Calculated properties

monoclinic RuZrGe2Si2 (#5), uniaxially strained by -3% along [010] by MACE-MPA-0 (machine-learned potential) -> mean atomic volume 15 Å^3/atom
orthorhombic MnSiO4 (#65), biaxially strained by +1% in the (001) plane by SevenNet-0 (machine-learned potential) -> mean atomic volume 9 Å^3/atom
Cd3MnO4 (Pm-3m), -4.5% uniaxial strain along [001] by PET-OMat-S (machine-learned potential) -> mean atomic volume 13 Å^3/atom
cubic Rh (#225) by r²SCAN -> mean atomic volume 14 Å^3/atom; vs experiment: volume = 13.75 Å³/atom (diffraction)